Simulation summary

Within r²SCAN+D3(BJ)-ATM, Sc2H3P3O9 (space group P63/m) (+3.6% (0001) biaxial strain) is found to have a minimum optical phonon frequency ω_min at the Γ point (imaginary modes negative) of 71.57 cm^-1. Ni9Al3C (nickel aluminum carbide) (space group P4/mmm) was studied in MACE-MPA-0 (machine-learned potential), where its atomic volume equals 11 Å^3/atom. AgAs2 (space group Pa-3) was studied in PBE, where its formation energy equals 0.2 eV atom⁻¹. Within WC, CdO (space group P42/mnm) is found to have an atomic volume of 17 Å^3/atom. Experiment gives CdO (Fm-3m) a volume of 12.94 Å³/atom (diffraction). La2Ag4PbGa (space group R-3m) was studied in LDA, where its formation energy equals -0.3 eV atom⁻¹. CsCl-type RuSi (space group Pm-3m) was studied in PBE, where its B0 equals 253 GPa. Within PET-OMat-S (machine-learned potential), NbOs2 (space group Fd-3m) (remark: without LO-TO splitting) is found to have a maximum zone-center phonon frequency (no LO-TO splitting) of 240 cm^-1. gamma-gallium selenide (+3% (0001) biaxial strain) was studied in PET-MAD-S 1.6+D3(BJ) (machine-learned potential) (remark: without LO-TO splitting), where its maximum zone-center phonon frequency (no LO-TO splitting) equals 295 cm^-1. In the lab, unstrained GaSe (γ, R3m) shows a highest zone-centre phonon of 307.4 cm⁻¹ (single crystal, 298 K, A1 mode, Raman scattering). KTaSe3 (space group Pm-3m) was studied in PBEsol, where its density of states within about 0.2 eV of the Fermi energy equals 0.419 states/eV per atom. Pt4GeSi3 (space group Pm) was studied in PET-OMAD-S (machine-learned potential), where its formation energy equals -0.7 eV atom⁻¹. SnSiO4 (space group Cmmm) was studied in PBE, where its theoretical E_gap equals 2.1 eV. Within GFN1-xTB (tight binding), AlB7N6P2 (space group Pm) is found to have a density of states within about 0.4 eV of the Fermi energy of 0.164 states/eV per atom. Within PBEsol, zinc-blende gallium antimonide (space group F-43m) is found to have an atomic volume of 28 Å^3/atom. Mg3Zn3S5Se (space group P3m1) (-1.5% uniaxial strain along [11-20]) was studied in HSE06@PBE, where its theoretical minimum direct energy gap equals 2.818 eV. Within PBEsol, KLaHfO4 (potassium lanthanum hafnium oxide) (space group P4/nmm) is found to have a CBM effective mass of 1.09 m_e. K4PI (space group R-3m) was studied in PBEsol, where its atomic volume equals 43 Å^3/atom.